Simulation summary

Formula & Symmetry & System & Theory & Result & experiment \\
\hline
L12-ordered Pt$_{3}$Co & - & +0.5% uniaxial strain along [001] & LDA (VWN) & electronic DOS in a window of about ±0.2 eV centered on the Fermi energy 1.388 states/eV per atom; mean Fermi speed 3.363 10⁵ m/s; DOS spin polarization near E$_{F}$ -39.69 %; maximum local spin moment 1.870 Bohr magnetons & unstrained Pt3Co (L1_2 ordered, Pm-3m): ordered moment = 1.64 μB (for Co, bulk, chemically ordered, polarized neutron scattering) \\
CsMnI3 & Pm-3m & - & r2SCAN meta-GGA & effective mass of electrons 0.25 m₀ & - \\
TiFeSi$_{2}$ (titanium iron silicide) & Fm-3m & on the lattice of MnFeSi2 & r2SCAN meta-GGA & calculated bandgap energy 0.0 eV & - \\
nickeline (NiAs) & P63/mmc & +2.25% biaxial strain in the (0001) plane & r2SCAN meta-GGA & a-axis length 3.683 Å; unit cell dimension c 4.917 Å; mass density 7.683 g/cm³; ⟨d$_{NN}$⟩ 2.456 Å; minimum first-shell distance around As 2.456 Å; distance from As to its farthest first-shell neighbor 2.456 Å & unstrained NiAs (niccolite, P63/mmc): a = 3.609, c = 5.019 Å; unstrained NiAs (nickeline, P63/mmc): density = 7.79 g/cm³ \\
BaLa$_{2}$CaS$_{5}$ (barium lanthanum calcium sulfide) & I4/mcm & - & PET-OMat-S (machine-learned potential) & lowest optical-branch frequency at the BZ center (negative for an imaginary mode) -40.43 cm-1 & - \\
BaCu$_{2}$Se$_{2}$ (barium copper selenide) & Pnma & +3% biaxial strain in the (001) plane & DFT-LDA & mean atomic volume 21 A^3/atom & unstrained BaCu2Se2 (Pnma): volume = 21.75 Å³/atom (diffraction) \\
Pt2NiCu9 & Cmmm & - & PET-OMat-S (machine-learned potential) & compression modulus 161 GPa & - \\
4H-germanium & P6$_{3}$/mmc & - & DFT (PBEsol) & compression modulus 66 GPa & Ge (Fd-3m): bulk modulus = 75.8 GPa \\